Calculated properties

In<sub>7</sub>As<sub>2</sub>Sb<sub>5</sub> (R3m), +1.5% uniaxial strain along [11-20]
functional: DFT (PBEsol)
strain energy: 1.131 meV per atom
longitudinal stress in uniaxial tension (+) or compression (−): 0.737 GPa

MgBe<sub>2</sub>SeS<sub>2</sub> (Cc)
functional: CHGNet 0.3.0+D3(BJ) (machine-learned potential)
remark: without LO-TO splitting
highest Γ-point phonon frequency: 499 cm^-1

wolframite-type scandium orthoniobate (P2/c), +2% uniaxial strain along [001], other dimensions held
functional: HISS
calculated E<sub>g</sub>: 5.97 eV
observed: unstrained ScNbO4 (monoclinic wolframite-type, P2/c): band gap 4.8 eV (powder, UV-vis diffuse reflectance)

Cd<sub>4</sub>MgS<sub>3</sub>Te<sub>2</sub> (R3m)
functional: DFT (r2SCAN)
lowest ω<sub>opt</sub>(Γ) (< 0 if imaginary): 21.53 cm^-1

BaBeSnO<sub>4</sub> (Cm)
functional: HLE17
reciprocal of the direction-averaged inverse hole effective mass: 3.101 m0

In<sub>2</sub>AlP<sub>3</sub> (Cm)
functional: hybrid DFT (HSE06)
average DOS within approximately ±0.2 eV of the Fermi level: 0.249 states/eV per atom

Li<sub>9</sub>NTe<sub>3</sub> (Pm-3m)
functional: PET-OMat-S (machine-learned potential)
lowest ω<sub>opt</sub>(Γ) (< 0 if imaginary): 88.33 cm^-1

Cd<sub>4</sub>ZnHgSe<sub>6</sub> (P1)
functional: MS2
remark: doubtful: it includes the strain energy of another functional's geometry
energy of mixing ΔE<sub>mix</sub> (reference states: Cd<sub>2</sub>HgSe<sub>3</sub> and Cd<sub>2</sub>ZnSe<sub>3</sub>, both in space group Cc): 3.215 meV per atom

TiAg<sub>2</sub>In (Fm-3m)
functional: SCAN
average DOS within approximately ±0.2 eV of the Fermi level: 0.525 states/eV per atom
⟨v<sub>F</sub>⟩: 4.179 10⁵ m/s

VRuPtAu (Pmmm), +3% biaxial strain in the (100) plane
functional: rev-vdW-DF2
atomic volume: 15.2 A^3/atom

Mg2Zn3Se4Te (R3m)
functional: DFT-LDA
electron effective mass m*: 0.10 m0

RbMgP<sub>3</sub>O<sub>6</sub> (R3)
functional: MACE-MPA-0 (machine-learned potential)
lowest ω<sub>opt</sub>(Γ) (< 0 if imaginary): 77.73 cm^-1

Zr2Sn (I4/mmm)
functional: MACE-MPA-0 (machine-learned potential)
C44: 76.88 GPa
ν<sub>H</sub>: 0.350

CdZnSnO<sub>4</sub> (Imma)
functional: revM11
calculated E<sub>g</sub>: 7.73 eV

Mo<sub>5</sub>WPt<sub>2</sub> (C2/m)
functional: DFT (PBEsol)
atomic volume: 15.3 A^3/atom

chalcopyrite silver indium ditelluride, +0.75% uniaxial strain along [110]
functional: hybrid DFT (HSE06)
lowest ω<sub>opt</sub>(Γ) (< 0 if imaginary): 32.30 cm^-1

Cd<sub>2</sub>Fe<sub>3</sub>Si (R-3m)
functional: SevenNet-0 (machine-learned potential)
lowest ω<sub>opt</sub>(Γ) (< 0 if imaginary): 94.35 cm^-1

Heusler MnCo<sub>2</sub>Si (Fm-3m), +1% biaxial strain in the (001) plane
functional: DFT-LDA
average DOS within approximately ±0.2 eV of the Fermi level: 0.357 states/eV per atom
⟨v<sub>F</sub>⟩: 4.485 10⁵ m/s
electron spin polarization in an energy window around E<sub>F</sub>: 73.66 %
largest single-site spin moment (m<sub>max</sub>): 2.825 μ_B
observed: unstrained MnCo2Si (L21, Fm-3m): ordered moment 3.6 μB (for Mn)

Au<sub>3</sub>Ge (Pm-3m)
functional: rSCAN
remark: doubtful: it includes the strain energy of another functional's geometry
formation energy per atom: 0.16 eV per atom

Ga2BP3 (P3m1)
functional: DFT-LDA
remark: without LO-TO splitting
highest Γ-point phonon frequency: 728 cm^-1

LaYPt<sub>2</sub> (Amm2)
functional: r²SCAN+SOC
formation energy per atom: -1.26 eV per atom

Sr<sub>2</sub>HfZr<sub>2</sub>O<sub>8</sub> (C2/m)
functional: DFT (PBEsol)
formation energy per atom: -3.38 eV per atom

HfRhNiCu (Pmmm), +1.6% biaxial strain in the (001) plane
functional: GAM
atomic volume: 14.6 A^3/atom

Zr<sub>3</sub>NbZn<sub>2</sub> (P4/mmm)
functional: AM05
remark: doubtful: it includes the strain energy of another functional's geometry
formation energy per atom: -0.17 eV per atom